First-principles data

We ran PBE+D3(BJ) on InBi (space group P4/nmm) and found that its density of states within about 0.2 eV of the Fermi level is 0.297 states/eV per atom and its mean Fermi velocity is 6.581 10⁵ m/s. We ran DFT-r2SCAN on NbWS2Se2 (space group P-6m2) (+2% biaxial strain in the (0001) plane) and found that its density of states within about 0.2 eV of the Fermi level is 0.429 states/eV per atom. When PtCoGeSi (space group Pm) is calculated with DFT-PBEsol, the density of states within about 0.2 eV of the Fermi level is 0.248 states/eV per atom. We ran SCAN on CoNi2Si6 (space group I4/mmm) and found that its density of states within about 0.2 eV of the Fermi level is 0.147 states/eV per atom. We ran DFT-PBE on Mn2FePt (space group P4/mmm) and found that its density of states within about 0.2 eV of the Fermi level is 0.878 states/eV per atom, its spin polarisation near the Fermi level is 53.75 % and its largest spin moment on one atom is 3.619 μB. When Cu2CdHfO4 (space group P-3m1) is calculated with DFT-PBE, the density of states within about 0.2 eV of the Fermi level is 0.441 states/eV per atom, the spin polarisation near the Fermi level is 9.37 % and the largest spin moment on one atom is 0.093 μB. We ran DFT-PBE on SrSbBr (space group Fmmm) and found that its density of states within about 0.2 eV of the Fermi level is 0.540 states/eV per atom. When PdPt3Si4 (space group Pm) is calculated with DFT-PBEsol, the density of states within about 0.2 eV of the Fermi level is 0.243 states/eV per atom. We ran DFT-PBE on Ta2TiCN2 (space group Amm2) and found that its density of states within about 0.2 eV of the Fermi level is 0.490 states/eV per atom. When WMo2Al (space group Ama2) is calculated with DFT (LDA), the density of states within about 0.2 eV of the Fermi level is 0.443 states/eV per atom. When W2B (space group I4/mcm) (-3% biaxial strain in the (001) plane, other dimensions held) is calculated with DFT-PBE, the density of states within about 0.2 eV of the Fermi level is 0.530 states/eV per atom, the energy relative to the unstrained cell is 56.52 meV/atom and the mean in-plane stress, positive in tension is -26.16 GPa. We ran LAK on L10 FePt and found that its density of states within about 0.2 eV of the Fermi level is 0.540 states/eV per atom, its mean Fermi velocity is 5.871 10⁵ m/s, its spin polarisation near the Fermi level is -53.24 % and its largest spin moment on one atom is 3.276 μB. Experiment gives it an ordered moment of 2.8 μB (for Fe, by neutron diffraction, on a bulk sample).